{"formula": "TlGa₃Ge₄Te₄", "sg": "Cm", "case": "free-standing 2D crystal, number of layers: 2", "xc": "PBE0+D3(BJ)", "remark": "doubtful: the step to a band edge, which was taken from another method's bands, may not hold here", "theoretical minimum direct energy gap [eV]": 1.240}
{"formula": "4H-SiC", "sg": "P63mc", "xc": "HSEsol", "theoretical electronic band gap [eV]": 3.07, "experiment": "band gap = 3.26 eV (4H polytype)"}
{"formula": "Ti2AlGaO6", "sg": "R3", "xc": "PBE", "theoretical electronic band gap [eV]": 0.00}
{"formula": "ordered In₀.₇₅Ga₀.₂₅Se", "sg": "Cm", "case": "neutral V_Se (site 1 of 4), 32-atom supercell at +1% equibiaxial strain parallel to (101̄0), pure elements as reservoirs", "xc": "r2SCAN", "remark": "doubtful: it includes the strain energy of another functional's geometry", "defect formation energy [eV]": 3.03}